Calculated properties

formula & space group & case & method & remark & result & experiment \\
\hline
Cs6AgAuS2 & P-6m2 & - & DD-r²SCANH & - & calculated smallest direct gap 3.156 eV & - \\
tetragonal lithium aluminum selenide & I-42d & under uniaxial strain of -1.6% in the [100] direction & HSE06 & - & lattice constant c 10.86 Å; density 3.461 g/cm³; mean distance to the nearest neighbour 2.430 Å; shortest distance from Li to its first shell of neighbours 2.544 Å; longest distance from Li to its first shell of neighbours 2.545 Å; mean transverse strain 0.541 % & - \\
tetragonal Co$_4$Pd$_4$Pt$_5$ & I4/m & - & EAM (force field) & - & bulk modulus 250 GPa & - \\
triclinic C$_5$H$_4$N$_2$O$_3$Se$_2$ & P$\bar{1}$ & under an applied pressure of 2 GPa & vdW-DF3-opt1 & - & calculated smallest direct gap 2.221 eV & - \\
tetragonal ordered In$_{0.75}$Ga$_{0.25}$Sb & I$\bar{4}$2m & +1% axial strain in the [110] direction & r²SCAN & - & mean transverse strain -0.244 % & - \\
orthorhombic NbW$_5$Mo & Fmm2 & biaxial ε$_∥$ = +0.75%, (001) plane & HSE03 & - & calculated band gap 0.0 eV & - \\
rhombohedral Ge$_2$Si$_3$C$_2$ & R3m & under an applied pressure of 3 GPa & LDA & - & density of states within about 0.4 eV of the Fermi level 0.153 states/eV per atom & - \\
rhombohedral CH$_6$F$_6$N$_3$Bi & R$\bar{3}$m & - & r²SCAN+D4 & - & formation energy -1.2 eV/atom & - \\
rhombohedral InGaCuO$_4$ & R3m & - & r²SCAN & - & volume 12 Å³/atom & - \\
tetragonal BaCo$_6$As$_2$ & P4/mmm & biaxial ε$_∥$ = +0.8%, (001) plane & PBEsol & - & density of states within about 0.2 eV of the Fermi level 1.082 states/eV per atom; spin polarisation near the Fermi level -27.87 %; largest spin moment on one atom 1.743 μB; mean in-plane stress, positive in tension 0.667 GPa & - \\
monoclinic C$_6$H$_6$N$_2$OSe$_2$ & P2$_1$ & - & HSE06+D3(BJ) & - & calculated smallest direct gap 1.988 eV & - \\
tetragonal SrZrO$_3$ & - & under an applied pressure of 12 GPa & LDA & - & calculated band gap 3.8 eV & - \\
CO2 & R-3m & at 1 GPa & rVV10 & - & onset of strong absorption (10 per μm) 7.482 eV; reflectance at 589 nm 6.151 %; refractive index at 589 nm 1.660; extinction coefficient at 589 nm 0.000; refractive index at 193 nm 2.072; extinction coefficient at 193 nm 0.000 & CO2 (solid, Pa-3) at ambient pressure: refractive index = 1.41 (at 589 nm) \\
cubic NbAgCu$_4$ & F$\bar{4}$3m & - & LDA & - & volume 13 Å³/atom & - \\
tetragonal Na$_2$CdGeO$_4$ & I$\bar{4}$ & - & PBEsol & - & hole mass (harmonic mean over directions) 2.852 m_e; shear modulus (Hill average) 21.36 GPa; Young's modulus (Hill average) 57.96 GPa; elastic constant C11 98.82 GPa; elastic constant C12 49.33 GPa & - \\
CrV3P4 & Pm & +1% biaxial strain in the (001) plane & HSEsol & - & volume 12 Å³/atom & - \\
CoMn2Ni6 & C2/m & - & PBEsol & - & magnetic moment 1.1 μB/atom & - \\
orthorhombic Ti$_4$MoGeSi$_2$ & Imm2 & biaxial ε$_∥$ = -1.2%, (001) plane & r²SCAN & - & density of states within about 0.2 eV of the Fermi level 0.591 states/eV per atom; energy relative to the unstrained cell 2.458 meV/atom; mean in-plane stress, positive in tension -2.283 GPa & - \\
hexagonal Zr$_6$GaP$_2$ & P$\bar{6}$2m & biaxial ε$_∥$ = +3%, (0001) plane & r²SCAN & - & strain normal to the (0001) plane -2.477 % & - \\
orthorhombic Nb$_3$MoN$_3$ & Immm & - & r²SCAN & - & formation energy -1.0 eV/atom & - \\
orthorhombic Ti$_3$Ru$_3$IrPt$_2$Sn$_3$ & Imm2 & - & HSEsol & doubtful: the average over energy may be far from the value at the Fermi level itself, and can even change the other way & density of states within about 0.4 eV of the Fermi level 0.218 states/eV per atom & - \\
2H-WTe$_2$ & P6$_3$/mmc & +0.75% axial strain in the [11$\bar{2}$0] direction & MN12-SX & - & calculated band gap 1.3 eV & WTe2 (1T', 6-layer polytype): band gap = 0.06 eV (quantum spin Hall monolayer on bilayer graphene/6H-SiC, scanning tunneling spectroscopy) \\
Cs2NiTe2 & C2/m & - & HSE06 & - & calculated smallest direct gap 2.193 eV & - \\
rhombohedral Na$_2$MgSnCl$_6$ & R3 & - & PBEsol & - & volume 25 Å³/atom & - \\
Au5In & P-62m & - & SevenNet-l3i5 (machine-learned potential) & - & formation energy -0.1 eV/atom & - \\
tetragonal Zr$_9$Pd$_{11}$ & I4/m & under an applied pressure of 16 GPa & LDA & - & density of states within about 0.4 eV of the Fermi level 0.864 states/eV per atom & - \\
orthorhombic Zr$_2$TiGe & Cmcm & - & PBEsol & - & lowest optical phonon at the zone centre (negative if imaginary) 44.28 cm⁻¹ & - \\
tetragonal NaSrHfNbO$_6$ & P4/nmm & - & MACE-MPA-0 (machine-learned potential) & - & formation energy -3.0 eV/atom & - \\
B2 O4 Zn1 & I4/m, No. 87 & - & PBEsol+D3(BJ) & - & calculated smallest direct gap 4.226 eV & - \\
rhombohedral MgHg$_3$STe$_3$ & R3m & cell parameters taken from MgCd$_3$STe$_3$ & rMGGAC & - & calculated band gap 0.4 eV & - \\
orthorhombic ScSCl & Pmmn & - & rev-vdW-DF2 & - & volume 23 Å³/atom & - \\
C16H4Cl4N4 & P-1 & -0.5% biaxial strain in the (001) plane & r²SCAN+D3(BJ) & - & volume 12 Å³/atom & unstrained C16H4Cl4N4 (P-1): volume = 12.89 Å³/atom (296 K, diffraction) \\